DFT results

| Formula | Space group | System | experiment | Method | Remark | Result |
|---|---|---|---|---|---|---|
| MgYSn₂ | I4/mmm, no. 139 | (100) surface plane, 6.8 Å thick film | - | DFT (LDA) | - | WF 3.43 eV |
| V₂NiRh | Cmcm, no. 63 | - | - | DFT-r2SCAN | - | DOS within ~0.4 eV of E_F 1.013 states/eV per atom; mixing enthalpy with respect to Cmmm VRh and Cmmm VNi 12.30 meV atom⁻¹ |
| Zr₅N₅O₂ | C2/m, no. 12 | - | - | DFT-r2SCAN | - | a-axis lattice constant 10.51 angstrom; unit-cell parameter b 3.095 angstrom; cell length c 9.174 angstrom |
| CoCuAl | F4̄3m, no. 216 | Pt_Cu, 1 out of 8 | - | DFT-r2SCAN | - | DOS within ~0.4 eV of E_F 0.442 states/eV per atom; near-E_F spin polarization -14.00 %; net μ_spin per cell 13.76 Bohr magnetons; maximum local spin moment 1.819 Bohr magnetons |
| ZrPdAg | I4mm | (110) surface, 7.4 Å film | - | DFT-HSE06 | doubtful: it includes the strain energy of another functional's geometry | E_surf 1.50 J/m^2 |
| YInO3 | P63cm | Pb substituting for Y (site 2 of 2), 1 in 6 | undoped YInO3 (P63cm): band gap = 3.8 eV (powder, diffuse reflectance edge) | DFT-r2SCAN | - | calculated largest eigenvalue gap in the neighborhood of the Fermi level 1.230 eV; calculated E_gap (HOMO-LUMO) 0.182 eV |
| Ta2IrAl3 | P63/mmc | - | - | DFT-HSE06 | - | calculated bandgap 0.00 eV |
| scandium monotelluride (ScTe) | P6₃/mmc, no. 194 | Sn_Sc, 6.25% Sn-doped | - | HISS | - | DOS within ~0.4 eV of E_F 0.441 states/eV per atom |
| Ta₂Mo₁₃ | P1̄, no. 2 | - | - | DFT-HSE06 | - | DOS within ~0.4 eV of E_F 0.409 states/eV per atom |
| LaPd₉In₂ | P4/mmm, no. 123 | V_Pd (q = 0) (site 2 of 4), 24 atoms/cell | - | DFT-r2SCAN | - | DOS within ~0.4 eV of E_F 0.506 states/eV per atom |
| sodium bifluoride (NaHF₂) | Pnnm, no. 58 | (001) surface plane, 10.3 Å thick film | - | DFT-HSE06 | - | EA 1.08 eV |
| Ti₄TaN₄ | I4/m, no. 87 | (100) surface plane, 13.3 Å thick film | - | DFT-r2SCAN | - | DOS within ~0.2 eV of E_F 0.464 states/eV per atom |